First-principles data

Formula	Space group	Case	observed	Theory	Result
CdZn5O6	Pm	Y substituting for Zn (site 4 of 5), 1 in 10	-	r²SCAN	lattice constant a 5.766 Å; lattice constant b 3.301 Å; lattice constant c 8.204 Å; mean distance from the doped site to its 4 nearest neighbours 2.132 Å; change in volume per atom 4.502 %
Ag2O3 (silver sesquioxide)	Fdd2	-	a = 10.49, b = 12.869, c = 3.664 Å (diffraction, on the paper's own axes)	r²SCAN	lattice constant a 10.51 Å; lattice constant b 12.92 Å; lattice constant c 3.681 Å